Computed values

## Ga5AlP5As (#6), tin on the gallium site (Sn_{Ga}) (site 1 of 5), 1/10 substitution
MACE-MPA-0+D3(BJ) (machine-learned potential) results
substitutional energy: 0.99 eV

## WNi (#123), (110) surface plane, thickness t = 9.3 Å
r2SCAN meta-GGA results
mean nearest-neighbour distance: 2.553 Å
slab thickness between the outermost nuclei: 7.366 Å
minimum atomic pair distance r_min: 2.500 Å

## disilicon dinitride oxide (Si2N2O) (#36), (010) surface plane, thickness t = 5.5 Å
DFT (PBE) results
CBM depth below vacuum: 3.75 eV

## HfSiO4 (F-43m), (110) surface, 8.7 Å film
PBE0@PBE results
ionization potential (IP): 7.54 eV

## ZnCr2O2Se2 (#8), neutral vacancy on the chromium sublattice (V_{Cr}) (site 3 of 3), 28-atom simulation cell
DFT (PBEsol) results
displacement d_max of the most displaced host atom: 0.502 Å

## WSSe (#6)
PBE+D3(BJ) results
cell parameter a: 5.568 Å
b lattice parameter: 3.217 Å
c-axis length: 12.49 Å
D_calc: 8.755 g/cm³
mean nearest-neighbour distance: 2.450 Å
β (conventional cell): 90.00 degrees

## wurtzite boron phosphide (#186)
GLLB-SC results
calculated energy band gap: 1.55 eV
experiment: BP (adamantine, F-43m): band gap = 2.0 eV (300 K)

## In2PSb (#156)
DFT (PBE) results
cell parameter a: 4.425 Å
c-axis length: 7.308 Å
D_calc: 5.123 g/cm³
mean nearest-neighbour distance: 2.654 Å
minimum atomic pair distance r_min: 2.583 Å

## diaspore-type HGaO2, (010) surface plane, thickness t = 7.4 Å
HSE06@PBE results
calculated energy band gap: 4.30 eV
experiment: HGaO2 (Pnma): band gap = 4.9 eV (nanostructure, UV-vis absorption)

## InAlN2 (#122), (110) surface plane, thickness t = 6.6 Å
HSE06 hybrid DFT results
ionization potential (IP): 5.97 eV

## Ag (Fm-3m), (111) surface, 16.4 Å film
SCC-DFTB (tight binding) results
near-Fermi-level density of states (DOS, window half-width ≈ 0.2 eV): 0.336 states/eV per atom

## tetragonal hafnium oxide
r2SCAN meta-GGA results
remark: doubtful: the result may have an error that comes from the set-up or the analysis
electron effective mass m*: 0.86 mₑ

## r-boron nitride, two-dimensional structure, 5L
DFT-LDA results
remark: doubtful
ionization potential (IP): 5.55 eV

## Sc2InAlN4 (Cm), neutral Al-on-Sc antisite (site 1 of 2), 32-atom cell
DFT (PBE) results
mean radial displacement of the defect's first coordination shell (positive outward): -0.103 Å
displacement d_max of the most displaced host atom: 0.253 Å

## PtPdSi2 (#26), (010) surface plane, thickness t = 18.2 Å
MACE-MPA-0 (machine-learned potential) results
surface energy per unit area: 1.75 J/m2

## Cd3Se2Te (#156)
HSEsol results
calculated minimum direct band gap: 0.875 eV

## CdMg3F8 (#12), oxygen on the fluorine site (O_{F}) (site 3 of 3), doped with 12.5% oxygen
RPBE+D3 results
total magnetization of the cell: 1 μB
highest spin magnetic moment among all atomic sites: 0.520 μB

## antifluorite rubidium sulfide (#225), (111) surface plane, thickness t = 9.0 Å
DFT (PBE) results
CBM depth below vacuum: 1.17 eV

## CdHgZn3S5 (#160), (11-20) surface plane, thickness t = 3.9 Å
DFT (PBE) results
remark: doubtful: it includes the strain energy of another functional's geometry
surface energy per unit area: 0.29 J/m2

## CoNiSi4 (#123), (101) surface plane, thickness t = 6.2 Å
DFT-LDA results
surface energy per unit area: 1.60 J/m2

## YTi2S4I (#123), (101) surface plane, thickness t = 8.3 Å
DFT (PBEsol) results
near-Fermi-level density of states (DOS, window half-width ≈ 0.2 eV): 0.577 states/eV per atom

## α-lead dioxide, neutral vacancy on the lead sublattice (V_{Pb}), Pb-rich environment, 24 atoms per supercell
DFT (PBEsol) results
energy of formation: 9.75 eV

## In3AsSb2 (#156), (11-20) surface plane, thickness t = 4.5 Å
revPBE results
ionization potential (IP): 4.64 eV

## ZrGe2SiO8 (Cmmm), (010) surface, 9.6 Å film
SCAN results
CBM depth below vacuum: 4.81 eV

## Hf3Nb2Al3 (P63/mcm)
AM05 results
near-Fermi-level density of states (DOS, window half-width ≈ 0.4 eV): 0.716 states/eV per atom

## SnSiGe2 (#186), (10-10) surface plane, 10.7 Å film with H-terminated surfaces
DFT (PBEsol) results
CBM depth below vacuum: 3.96 eV

## Ca2PbF6 (#164), (10-10) surface plane, thickness t = 13.9 Å
RPBE results
ionization potential (IP): 6.32 eV

## ScInN2 (#129), neutral vacancy on the scandium sublattice (V_{Sc}), 32-atom cell, chemical potentials of the pure elements
MACE-MPA-0 (machine-learned potential) results
energy of formation: 6.65 eV

## Ba3SrZr2O8 (Amm2)
r2SCAN meta-GGA results
remark: doubtful
hole effective mass (harmonic mean over directions): 1.861 mₑ

## TiSSe, bromine on the selenium site (Br_{Se}) in a sheet, doped with 8.33% bromine
DFT (PBE) results
near-Fermi-level density of states (DOS, window half-width ≈ 0.4 eV): 0.275 states/eV per atom

## Bi2Sb2STe5 (#6), two-dimensional structure, 1L nanosheet
PBE+D3(BJ) results
cleaving energy: 0.40 J/m2

## Cd2ZnS2Te (#1)
revPBE+D3(BJ) results
calculated energy band gap: 0.90 eV